First-principles data

Al1 Mo2 N3 Ti3 in P4/mmm / r2SCAN / bulk modulus: 240 GPa
tetragonal magnesium dihydride / r2SCAN / bulk modulus: 53 GPa; vs expt.: bulk modulus = 45 GPa (TiO2 type)
Co2 Sn1 Te1 Zr2 in I-42d / r2SCAN+rVV10 / bulk modulus: 145 GPa
GaVO4 in R3c / r2SCAN / bulk modulus: 60 GPa
Ag2 S3 Si1 in Cmc2_1 / r2SCAN+rVV10 / bulk modulus: 58 GPa
Pt2Rh3O6 in P-3m1 / r2SCAN+D4 / bulk modulus: 126 GPa
cubic columbium carbide / r2SCAN / bulk modulus: 313 GPa; vs expt.: bulk modulus = 300 GPa (room-temperature experiment of Brown et al. 1966)
O4 Ta1 Ti1 in Cmmm / r2SCAN / bulk modulus: 214 GPa
La3 O12 Ta1 V2 in C2/c / r2SCAN / bulk modulus: 121 GPa
Ba3 O4 Pd1 in Pmmm / r2SCAN+rVV10 / bulk modulus: 94 GPa
Ba2InAsO6 in Fm-3m / r2SCAN / bulk modulus: 154 GPa
Cu6 Pb3 Sb2 Se32 Sn6 Sr9 in R3 / r2SCAN / bulk modulus: 39 GPa
Cu3 Hf1 O4 in C2/m / r2SCAN / bulk modulus: 92 GPa
Tl3ScSi2Te6 in P-31c / r2SCAN+rVV10 / bulk modulus: 30 GPa
iridium diphosphide in Fdd2 / r2SCAN / bulk modulus: 206 GPa
Cu3 Ge5 P6 in I-43m / r2SCAN+rVV10 / bulk modulus: 82 GPa
Co4 Nb1 O7 Tl1 in P6_3mc / r2SCAN+U / bulk modulus: 155 GPa
BiSbSe4 in C2/m / r2SCAN+rVV10 / bulk modulus: 29 GPa
silver chromium thiophosphate in P312 / r2SCAN / bulk modulus: 52 GPa
ordered BeTe0.5Se0.5 in I-42d / r2SCAN / bulk modulus: 68 GPa
Li1 Sn4 in P-6m2 / r2SCAN / bulk modulus: 47 GPa
MgHf(BO3)2 in R-3 / r2SCAN / bulk modulus: 151 GPa
Li2 O24 Pd1 Sc4 Si8 in P-1 / r2SCAN / bulk modulus: 83 GPa
Ca1 Hf3 N4 in Pm-3m / r2SCAN / bulk modulus: 242 GPa